First-principles data

crystal; symmetry; measured; theory; atomic volume [Å^3/atom]
Be₄Si₂O₇(OH)₂; Cmc2₁; volume = 8.94 Å³/atom (diffraction); revTPSS; 9
CsTa₃O₆(SeO₃)₂; P3̄m1; volume = 15.47 Å³/atom (293 K, diffraction); optB88-vdW; 16